{"compound": "Mo₂NbSe₄Te₂", "system": "Bi_{Mo} (next to 6 Se) in a sheet, 1 in 6", "method": "AM05", "remark": "doubtful: it includes the strain energy of another functional's geometry", "energy of substitution [eV]": 3.12}
{"compound": "Pd2Sn", "space_group": "P-62m", "system": "Pb substituting for Sn (11-fold site), 16.7% Pb", "method": "r2SCAN+SOC", "electronic density of states near the Fermi level (within about 0.4 eV) [states/eV per atom]": 0.283}
{"compound": "Ca₃La₅Se₈", "space_group": "R3̄m", "system": "Ca_{Se} (q = 0) (next to 3 Ca and 3 La), 32-atom cell", "method": "r²SCAN", "mean outward NN displacement Δr around the defect [angstrom]": 0.193, "maximum host-atom displacement Δr_max [angstrom]": 0.423}
{"compound": "O₆SbScSr₂(010) slab", "space_group": "P2₁/c", "system": "11.4 Å film", "method": "WC", "remark": "doubtful: it includes the strain energy of another functional's geometry", "surface energy γ [J m-2]": 1.45}
{"compound": "HgS₃SeZn₃", "space_group": "R3m", "method": "r²SCAN", "formation energy per atom [eV atom⁻¹]": -0.75}
{"compound": "AgAlO₄Zn₂", "space_group": "I4̄2m", "system": "Ge_{Al}, 1 in 4", "method": "r²SCAN", "unit-cell edge length a [angstrom]": 4.855, "c-axis length [angstrom]": 8.353, "average of the 4 shortest interatomic distances from the doping site [angstrom]": 1.775, "change in cell volume per atom [%]": 1.591}
{"compound": "Hf5CN4", "space_group": "C2/m", "system": "(100) surface, 4.6 Å film", "method": "r2SCAN+SOC", "remark": "doubtful: it includes the strain energy of another functional's geometry", "surface energy γ [J m-2]": 2.74}
{"compound": "Ti2Pt2GaSb", "space_group": "I-42d", "system": "(110) surface, 6.4 Å film", "method": "PBEsol", "theoretical Eg [eV]": 0.00}
{"compound": "scheelite-type scandium vanadate", "space_group": "I4₁/a", "method": "PET-MAD-S 1.6 (machine-learned potential)", "mean atomic volume [Å³/atom]": 10.5, "expt.": "ScVO4 (I41/amd): volume = 11.79 Å³/atom (296 K, diffraction)"}
{"compound": "AgRu₅Y₆(001) slab", "space_group": "Immm", "system": "14.3 Å film", "method": "HSE06", "electronic density of states near the Fermi level (within about 0.2 eV) [states/eV per atom]": 0.510}
{"compound": "AuBaMg", "space_group": "P4/nmm", "method": "PBEsol", "formation energy per atom [eV atom⁻¹]": -0.54}
{"compound": "SnGe2Se6", "space_group": "C2/c", "method": "r²SCAN", "formation energy per atom [eV atom⁻¹]": -0.30}
{"compound": "HfS₂SnTe₂", "space_group": "Cm", "system": "As_{Te} (site 3 of 3), 1 in 12", "method": "r²SCAN", "remark": "doubtful: the average over energy may be far from the value at the Fermi level itself, and can even change the other way", "electronic density of states near the Fermi level (within about 0.4 eV) [states/eV per atom]": 0.264}
{"compound": "Si₄TiV", "space_group": "C2/m", "system": "Va_{Ti} (q = 0), 36-atom cell, from the pure elements", "method": "r2SCAN+D3(BJ)", "defect formation enthalpy ΔHf [eV]": 2.36}
{"compound": "Rh₃Ru₄", "space_group": "P6₃/m", "method": "PBEsol", "electronic density of states near the Fermi level (within about 0.4 eV) [states/eV per atom]": 1.026}
{"compound": "PdPt₃Si₈", "space_group": "C2/m", "method": "PBEsol", "formation energy per atom [eV atom⁻¹]": -0.45}
{"compound": "Co₈V₅(101̄1) slab", "space_group": "R3̄m", "system": "3.9 Å film", "method": "PBEsol", "magnetization M [μB/atom]": 0.36}
{"compound": "AlC₂Zr₃ MAX phase", "space_group": "P6₃/mmc", "system": "Cd_{Zr} (6-fold site), 1 in 18", "method": "vdW-DF3-opt1", "remark": "doubtful: it includes the strain energy of another functional's geometry", "energy of substitution [eV]": 5.88}
{"compound": "Al₂Se₃ (aluminum selenide)", "system": "thin film exposing the (110) face, about 7 Å thick, with Te for the outermost Se", "method": "PBEsol", "conduction band minimum below the vacuum level [eV]": 3.83}
{"compound": "YTl2BiS4", "space_group": "P2/m", "system": "neutral S-on-Bi antisite, 32-atom cell", "method": "PBEsol", "theoretical largest spacing between adjacent energy levels near the Fermi level [eV]": 0.329, "theoretical energy gap between occupied and unoccupied states [eV]": 0.000}
{"compound": "AgCu2Al", "space_group": "Pmmn", "system": "(100) surface, 8.6 Å film", "method": "PBEsol+D3(BJ)", "work function Φ [eV]": 4.79}
{"compound": "RhPt", "space_group": "P4/nmm", "system": "(110) surface, 7.7 Å film", "method": "HSE06", "work function Φ [eV]": 5.43}
{"compound": "AlGa₃N₄", "space_group": "Pmm2", "system": "Vac_{Ga} (q = 0) (site 1 of 2), 32-atom cell, from the pure elements", "method": "r²SCAN", "defect formation enthalpy ΔHf [eV]": 7.40}
{"compound": "SSeSn", "system": "S_{Se} (q = 0) in a sheet, 24-atom cell", "method": "r²SCAN", "E_vac − E_VBM [eV]": 6.73}